First-principles data

1. C2H4N2Se2 (space group P21/c), at a pressure of 2 GPa: DFT (LDA) computed E_g 1.50 eV
2. Hf6NiGa2 (space group P-62m): DFT-PBEsol DOS within ~0.2 eV of E_F 1.026 states/eV per atom
3. In4BAs4Sb (space group R3m): MACE-MPA-0 (machine-learned potential) bulk elastic modulus 56 GPa
4. ZrTi5AlP2 (space group Amm2): DFT-r2SCAN DOS within ~0.2 eV of E_F 0.426 states/eV per atom
5. tantalum vanadium selenide TaVSe5 (space group P-1): DFT-r2SCAN DOS within ~0.4 eV of E_F 0.523 states/eV per atom
6. C6H6N2O2Te (space group P-1), at a pressure of 0.5 GPa: HSE06+D3(BJ) computed lowest direct bandgap 3.045 eV, directionally averaged hole effective mass (harmonic mean) 1.971 m0
7. calcium bismuth tantalum oxide Ca2BiTaO6 (space group Fm-3m): WC computed lowest direct bandgap 1.853 eV
8. 6R-tantalum(IV) selenide, uniaxial strain ε = -1% along [11-20]: HSE06+D3(BJ) DOS within ~0.2 eV of E_F 0.440 states/eV per atom, energy relative to the unstrained structure 1.122 meV/atom, σ (uniaxial, tension positive) -1.681 GPa
9. barium manganese osmium oxide BaMnOsO6 (space group P312): DFT-PBEsol maximum local spin moment 2.382 μB
10. Sn3SSe2Te3 (space group P3m1), lattice parameters set to Pt3SSe2Te3 values: N12 (remark: doubtful) DOS within ~0.2 eV of E_F 0.385 states/eV per atom
11. ordered In0.5Al0.25Ga0.25Se (space group P1), -0.8% biaxial strain parallel to (010): DFT-HSE06 computed E_g 0.70 eV
12. monoclinic Pt3Si, -1% biaxial strain parallel to (100): r²SCAN+D3(BJ)-ATM atomic volume 14.6 Å³/atom
13. orthorhombic germanium(II) sulfide (space group Pnma): LDA (VWN) (remark: doubtful: it includes the strain energy of another functional's geometry) energy relative to the rock-salt phase -5.77 meV/atom
14. niobium germanide NbGe (space group Immm), uniaxial strain ε = +0.75% along [100]: DFT-r2SCAN unit-cell parameter a 3.454 Å, b 5.186 Å, unit-cell edge length c 7.911 Å, density ρ 7.759 g/cm^3, mean NN distance 2.582 Å, minimum first-shell distance around Ge 2.479 Å
15. rhodium germanide RhGe4 (space group P3121): DFT-PBEsol elastic stiffness coefficient c44 57.78 GPa, isotropic Poisson ratio (VRH) 0.309, aggregate compressional wave velocity V_P 4.831 km/s, aggregate shear-wave velocity V_S 2.538 km/s, Debye temperature from elastic wave velocities 327.6 K [lab value: Debye temperature = 340 K (polycrystal, calorimetric, low-temperature specific heat)]
16. Co-Pd-Fe compound Co2Pd3Fe (space group Pmm2), uniaxial strain ε = -0.5% along [001]: EAM (force field) atomic volume 13.2 Å³/atom